Simulation summary

hexagonal ThHfPd₆ (space group P6₃/mmc) / DFT-PBEsol / volume: 16.7 Å³/atom
orthorhombic PtNi₃ (space group Cmmm) / MACE-MPA-0 (machine-learned potential) / volume: 12.3 Å³/atom
orthorhombic WSnS₄ (space group Imma) / DFT-r2SCAN / volume: 22.9 Å³/atom
tetragonal Ru₂PtCoAl₂ (space group P4mm) / DFT-PBE / volume: 13.5 Å³/atom
Ni3In2Bi2 (space group C2/m) / PET-OMat-S (machine-learned potential) / volume: 19.6 Å³/atom
monoclinic HfZrTi₂Ge₄Si₄ (space group C2) / DFT-PBE / volume: 16.4 Å³/atom
monoclinic BiSbSTe₂ (space group Cm) / DFT (LDA) / volume: 29.3 Å³/atom
rock-salt titanium(IV) carbide (space group Fm3̄m) / PET-OMat-S (machine-learned potential) / volume: 10.2 Å³/atom; vs experiment: volume = 10.13 Å³/atom (diffraction)